{"compound": "WS2", "space_group": "R3m", "method": "GW (G0W0 from PBE)", "calculated bandgap energy [eV]": 1.30, "experimental value": "optical gap = 2.07 eV (3R)"}
{"compound": "cubic zirconium oxide", "system": "pressurized to 5 GPa", "method": "GW (G0W0 from LDA)", "calculated bandgap energy [eV]": 4.99, "experimental value": "ZrO2 (cubic fluorite, Fm-3m) at ambient pressure: band gap = 5.8 eV (indirect)"}
{"compound": "ScBiSe₂Te", "system": "sheet", "method": "HSE06", "calculated bandgap energy [eV]": 2.06}
{"compound": "lanthanum aluminum oxide (LaAlO₃)", "space_group": "I4/mcm, no. 140", "method": "BLYP", "calculated bandgap energy [eV]": 3.77, "experimental value": "LaAlO3 (perovskite): band gap = 5.6 eV (d-state bandgap)"}
{"compound": "β-silicon nitride", "system": "+0.75% axial strain in the [0001] direction", "method": "HSE06@PBE", "calculated bandgap energy [eV]": 5.62, "experimental value": "unstrained Si3N4 (amorphous): band gap = 5.0 eV (approximate value)"}
{"compound": "GaAl₂BN₄", "space_group": "Pm, no. 6", "method": "PBE0", "calculated bandgap energy [eV]": 5.61}
{"compound": "CsGeI3", "space_group": "P4/mbm", "method": "PBE0@PBE", "calculated bandgap energy [eV]": 1.79, "experimental value": "CsGeI3 (perovskite): band gap = 1.6 eV"}
{"compound": "ordered Zn₀.₅Hg₀.₅Te", "space_group": "R3m, no. 160", "system": "(0001) in-plane biaxial strain of -1%", "method": "LDA", "calculated bandgap energy [eV]": 0.00}
{"compound": "Mo₃ReS₈", "space_group": "P6̄m2, no. 187", "method": "PBE+D3(BJ)", "calculated bandgap energy [eV]": 0.00}
{"compound": "SrMgFeH₆", "space_group": "F4̄3m, no. 216", "system": "keeping the CaMgFeH₆ lattice", "method": "HSE06", "calculated bandgap energy [eV]": 4.06}
{"compound": "NaCsGeF₆", "space_group": "F4̄3m, no. 216", "method": "PBE", "calculated bandgap energy [eV]": 5.55}
{"compound": "ReSSe", "space_group": "P-3m1", "method": "PBE+rVV10L", "calculated bandgap energy [eV]": 0.00, "experimental value": "ReSSe (alloy, P-1): optical gap = 1.39 eV (exciton peak in optical absorption)"}
{"compound": "Sr₂HfPbO₆", "space_group": "Fm3̄m, no. 225", "system": "pressurized to 5 GPa", "method": "HSE03", "calculated bandgap energy [eV]": 4.39}
{"compound": "KZn₂Ga", "space_group": "F4̄3m, no. 216", "method": "rVV10", "calculated bandgap energy [eV]": 0.00}
{"compound": "Cd₂SeSO₈", "space_group": "Amm2, no. 38", "method": "PBE+D3(BJ)", "calculated bandgap energy [eV]": 2.11}
{"compound": "A-type yttrium(III) oxide", "method": "PBE0", "calculated bandgap energy [eV]": 6.49, "experimental value": "Y2O3 (Ia-3): band gap = 5.6 eV (approximate)"}
{"compound": "calcium zirconium oxide (CaZrO₃)", "space_group": "P3m1, no. 156", "system": "(0001) in-plane biaxial strain of -1%", "method": "HSE06@PBE", "calculated bandgap energy [eV]": 5.55}
{"compound": "ZrSSe", "space_group": "P3m1, no. 156", "system": "ε = +2.4% along [112̄0], all other strain components zero", "method": "PBEsol", "calculated bandgap energy [eV]": 0.41, "experimental value": "unstrained ZrSSe (alloy, P-3m1): band gap = 1.32 eV (optical absorption)"}
{"compound": "Pb5SSeTe3", "space_group": "I4mm", "system": "-0.8% uniaxial strain along [001]", "method": "HSE06", "calculated bandgap energy [eV]": 0.88}
{"compound": "AuCo4In3", "space_group": "P-6m2", "system": "at 7.5 GPa", "method": "r2SCAN", "calculated bandgap energy [eV]": 0.00}
{"compound": "ordered Mg₀.₅Zn₀.₅O", "space_group": "P4̄m2, no. 115", "system": "(100) in-plane biaxial strain of +1.2%", "method": "GLLB-SC", "calculated bandgap energy [eV]": 4.08, "experimental value": "Mg0.5Zn0.5O (alloy): band gap = 4.5 eV (film, metastable solid solution)"}
{"compound": "CaAg", "space_group": "Cmcm, no. 63", "system": "(001) in-plane biaxial strain of +0.5%", "method": "r2SCAN", "calculated bandgap energy [eV]": 0.00}
{"compound": "antifluorite Li2S", "space_group": "Fm-3m", "method": "PBE0", "calculated bandgap energy [eV]": 5.40}
{"compound": "Be3Zn3SSe5", "space_group": "P3m1", "method": "RPBE", "calculated bandgap energy [eV]": 2.14}
{"compound": "CdZnO2", "space_group": "Cm", "system": "+1% uniaxial strain along [010], other dimensions held", "method": "PBE", "remark": "doubtful: the gap is so narrow that the bands may be crossed or inverted", "calculated bandgap energy [eV]": 0.02}
{"compound": "magnesium zirconate (MgZrO₃)", "space_group": "C2/m, no. 12", "method": "revPBE", "calculated bandgap energy [eV]": 4.18}
{"compound": "strontium titanium oxide (SrTiO₃)", "space_group": "Amm2, no. 38", "system": "pressurized to 4.5 GPa", "method": "GW (G0W0 from PBE)", "calculated bandgap energy [eV]": 3.38, "experimental value": "SrTiO3 (perovskite) at ambient pressure: band gap = 3.2 eV (approximate value)"}
{"compound": "β-silicon carbide", "system": "(111)-plane biaxial strain: +3%, cell clamped out of plane", "method": "GW (G0W0 from PBE)", "calculated bandgap energy [eV]": 2.07, "experimental value": "unstrained SiC (cubic, F-43m): band gap = 2.39 eV (300 K)"}
{"compound": "Ba₂GaPO₆", "space_group": "Pmm2, no. 25", "system": "keeping the Ba₂GaVO₆ lattice", "method": "PBE", "calculated bandgap energy [eV]": 0.00}
{"compound": "Pb6S3SeTe2", "space_group": "C2/m", "system": "+1% biaxial strain in the (100) plane", "method": "PBE", "calculated bandgap energy [eV]": 0.54}
{"compound": "PbSi₅N₈", "space_group": "I4̄, no. 82", "method": "PBE0@PBE", "calculated bandgap energy [eV]": 4.00}
{"compound": "CoPdSi₂", "space_group": "P2₁, no. 4", "system": "-1.2% axial strain in the [100] direction", "method": "r2SCAN", "calculated bandgap energy [eV]": 0.00}